Calculated properties

C₁₈H₁₀Cl₂O₂S₂ (space group #2), uniaxial strain ∥ [100]: +1.5%, transverse dimensions constant by r²SCAN => calculated minimum direct band gap 1.480 eV; vs experiment: unstrained C18H10Cl2O2S2 (P-1): optical gap = 2.08 eV (295 K, optical spectroscopy)
ZrVS₃Se (space group #6) by r²SCAN+rVV10 => bulk modulus 36 GPa